Calculated properties

Compound	Symmetry	Case	Functional	Remark	Result	expt.
siderite (FeCO3)	R-3c	-	optB88-vdW	-	formation energy -1.34 eV/atom	formation enthalpy -1.535 eV/atom (298 K)
barium nickel tantalum oxide (Ba3NiTa2O9)	P-3m1	-	B3LYP	in its own antiferromagnetic order	magnetic moment 0.00 μB/atom	-
perovskite GdMnO3	-	-	HSE	-	Debye temperature 478 K	Debye temperature 474 K (orthorhombic, 300 K)
CrOCl	Pmmn	-	BEEF-vdW	-	formation energy -1.69 eV/atom	formation enthalpy -566.47 kJ/mol (298 K)
cryolite-type K3YF6	P2_1/c	-	GGA-PBEsol	without LO-TO splitting	highest zone-center phonon 459 cm-1	-
half-Heusler HfPdSn	F-43m	-	vdW-DF2	-	formation energy -0.54 eV/atom	-
zinc-blende CuCl	F-43m	-	r2SCAN0	-	isotropic shear modulus 9.80 GPa; isotropic Young's modulus 27.7 GPa; isotropic Poisson's ratio 0.411; elastic constant C11 58.8 GPa; elastic constant C12 48.1 GPa; elastic constant C13 48.1 GPa	shear modulus 8.9 GPa, Young's modulus 24.8 GPa, Poisson's ratio 0.396 (zincblende, Hill average from single-crystal stiffnesses, ultrasonic pulse), C11 45.5 GPa (cubic), C12 36.3 GPa (cubic, single crystal, 298 K)
pyrite-type PtAs2	-	-	revTPSS	-	formation energy -0.48 eV/atom	formation enthalpy -176 kJ/mol (give or take 0.051, at 298 K, from decomposition pressures by torsion effusion)
Mg2Si	Fm-3m	-	AM05	-	isotropic shear modulus 46.6 GPa; isotropic Young's modulus 109 GPa; isotropic Poisson's ratio 0.170; elastic constant C11 118 GPa; elastic constant C12 23.7 GPa; elastic constant C13 23.7 GPa	shear modulus 47.6 GPa (Voigt average from measured stiffnesses), Young's modulus 110 GPa (resonant ultrasound), Poisson's ratio 0.18, C11 121 GPa, C12 22 GPa
1T-PtS2	P-3m1	-	r2SCANh	the highest of several in any direction	LO phonon at Γ 340 cm⁻¹	-
hexagonal TbInO3	P6_3cm	-	revPBE+D3	-	formation energy -2.55 eV/atom	-
cubic Y2O3	Ia-3	-	rVV10	-	longitudinal speed of sound 6.77 km/s; transverse speed of sound 3.60 km/s; Debye temperature 481 K	longitudinal speed of sound 6.876 km/s (polycrystal, 99.99% dense, ultrasonic pulse-echo), transverse speed of sound 3.67 km/s (polycrystal, 99.99% dense, ultrasonic pulse-echo), Debye temperature 451 K
delafossite CoPdO2	-	-	PBE+U	-	formation energy -1.02 eV/atom	-
rock-salt SrO	-	using the r²SCAN-relaxed structure	r2SCAN with independent particles and HSE06's gap	-	electronic permittivity 3.33	electronic permittivity 3.46
NaCl-type CeN	-	-	revPBE+D3	-	spin moment of Ce 0.18 μB	-
EuCdGeSe4	Ama2	-	BLYP	in its own antiferromagnetic order	magnetic moment 0.00 μB/atom	-
Cs3Sb2Br9	P-3m1	-	vdW-DF-cx	-	lattice constant a 7.845 Å; lattice constant c 9.678 Å	a = 7.902, c = 9.712 Å (layered vacancy-ordered perovskite, 300 K, powder XRD)
ordered chalcopyrite ZnSnP2	-	-	RPBE	-	electronic permittivity 12.4	electronic permittivity 8.08 (chalcopyrite, 300 K)
rock-salt CoO	Fm-3m	-	r2SCAN+U, with HSE06's ε∞	-	highest phonon at Γ with LO-TO splitting 580 cm⁻¹; LO phonon at Γ 580 cm⁻¹	zone-centre LO phonon 520 cm⁻¹ (rock-salt, neutron scattering)
natrotantite (Na2Ta4O11)	-	using the r²SCAN-relaxed structure	G0W0 from r2SCAN, plus r2SCAN's shift by spin-orbit coupling	-	calculated band gap 5.25 eV	band gap 4.3 eV (powder)
Yb2Ti2O7	Fd-3m	-	r2SCAN+rVV10	-	spin moment of Yb 0.90 μB	ordered moment 0.95 μB (for Yb, at 0.06 K, by neutron diffraction, on a powder)
Cr2GeC MAX phase	P63/mmc	-	AM05	-	magnetic moment 0.00 μB/atom	-
strontium germanide (SrGe2)	P-3m1	-	PBE+D3	-	lattice constant a 4.124 Å; lattice constant c 5.076 Å	a = 4.104, c = 5.165 Å (diffraction)
lutetium nickel silicide (LuNiSi3)	Cmmm	-	B3LYP	-	lattice constant a 3.928 Å; lattice constant b 20.872 Å; lattice constant c 3.952 Å	-